According to DFT (r2SCAN), CsSr2SbO5 (Immm) has an onset energy of strong light absorption (abs. coeff. 10/μm) of 4.545 eV, a 589 nm reflectivity of 10.24 %, a 589 nm refractive index of 1.941, an extinction coefficient k at 589 nm of 0.000, a 193 nm refractive index of 2.291 and an extinction coefficient k at 193 nm of 0.246.

At the DFT-PBEsol level, La₃FeGa₃Ge₂ (P6̄2m, No. 189) shows a mean atomic volume of 21.1 A^3/atom.

At the hybrid DFT (HSE06) level, PtSnSe (Pca2₁, No. 29) shows an E_f of -0.71 eV atom⁻¹.

At the DFT-PBEsol level, the LaPt₄Zn₂Al(101̄0) surface (R3̄m, No. 166) (4.9-Å-thick slab) (remark: doubtful) shows a DOS near EF (about ±0.2 eV) of 0.551 states/eV per atom.

According to DFT (r2SCAN), ZrTa₂MoC₃ (Cm, No. 8) has a mean atomic volume of 12.5 A^3/atom.

At the DFT-PBEsol level, PdPt₃Ni₆ (Pm, No. 6) shows an E_f of -0.02 eV atom⁻¹.

At the r2SCAN+rVV10 level, a substitutional Fe impurity at the Cr site in Hf₂TiCrN₄ (I4̄m2, No. 119) (1/4 substitution) (remark: doubtful) shows a total spin magnetic moment of the cell of 12.63 μB.

At the r2SCAN+D3(BJ) level, Bi substituting for Mo (site 2 of 2) in ZrMo2ReS8 (Pmm2) (1 in 4) shows a ΔE_sub of 4.28 eV.

According to v2-sregTM, a substitutional Au impurity at the Pd site (site 1 of 2) in La₈PtPd₅ (I4̄, No. 82) (1/10 substitution) has a DOS near EF (about ±0.4 eV) of 1.030 states/eV per atom.

According to r2SCAN+rVV10, tavorite-type LiNiSO₄F has a maximum local spin moment of 1.733 μB.

According to DFT (LDA), wurtzite-stannite Cu₂MnSiS₄ has a maximum local spin moment of 4.563 μB. In the lab, it shows an ordered moment of 4.1 μB (for Mn, give or take 0.1, at 2 K, by neutron diffraction, on a powder).

At the DFT (LDA) level, a neutral missing As atom (next to 2 La and 4 Y) in LaY₃As₄ (Cmmm, No. 65) (48-site supercell) shows a DOS near EF (about ±0.4 eV) of 0.200 states/eV per atom.

At the DFT-PBEsol level, a substitutional Au impurity at the In site in InBi (P4/nmm, No. 129) (1/16 substitution) shows a DOS near EF (about ±0.4 eV) of 0.399 states/eV per atom.

At the optB88-vdW level, SrAg₂GeS₄ (I222, No. 23) shows a hole effective mass (harmonic mean over directions) of 0.438 m_0.

At the MS1 level, a (001) thin film of Ti₃In (~10 Å slab cut parallel to the {10-10} planes of the hexagonal parent structure) shows a WF of 4.07 eV.

According to DFT (r2SCAN), a (100) thin film of TaGa₂Al (approximately 11 Å in thickness, {110}-oriented with respect to the parent tetragonal axes) has a DOS near EF (about ±0.2 eV) of 0.368 states/eV per atom.

At the DFT-PBEsol level, Y₂ScGe₂ (P4/mbm, No. 127) (remark: without LO-TO splitting) shows an ω_max(Γ) of 216 cm⁻¹.

According to DFT (r2SCAN), the Zr₆CuTe₂(101̄0) surface (P6̄2m, No. 189) (13.1-Å-thick slab) has a DOS near EF (about ±0.2 eV) of 1.121 states/eV per atom.

According to hybrid DFT (HSE06), CaRuB (P4/nmm) has a computed band gap of 0.00 eV.

According to HSE06+D3, a 2D form of SiTe (Cmc2₁, No. 36) (1-layer-thick film) has a computed smallest valence-to-conduction band gap at the same k-point of 1.170 eV.

At the MACE-MPA-0 (machine-learned potential) level, a neutral missing Hf atom in HfRh₃B (Pm3̄m, No. 221) (35-atom cell, chemical potentials of the pure elements) shows a defect formation energy of 4.37 eV.

At the DFT (r2SCAN) level, a neutral missing Mg atom (next to 2 Ga and 10 Mg) in Mg₁₄CrGa (P6̄m2, No. 187) (32-site supercell) (remark: doubtful) shows a total spin magnetic moment of the cell of 8.176 μB.

At the DFT (r2SCAN) level, a substitutional Al impurity at the Pb site (site 2 of 3) in ordered PbHf₀.₇₅Ti₀.₂₅O₃ (Pm, No. 6) (12.5% Al doping) shows a total spin magnetic moment of the cell of 1 μB and a maximum local spin moment of 0.461 μB.

At the HSE06+D3 level, BiSb₃Se₄Te₂ (Cm, No. 8) shows a mean interlayer distance of 10.04 Å.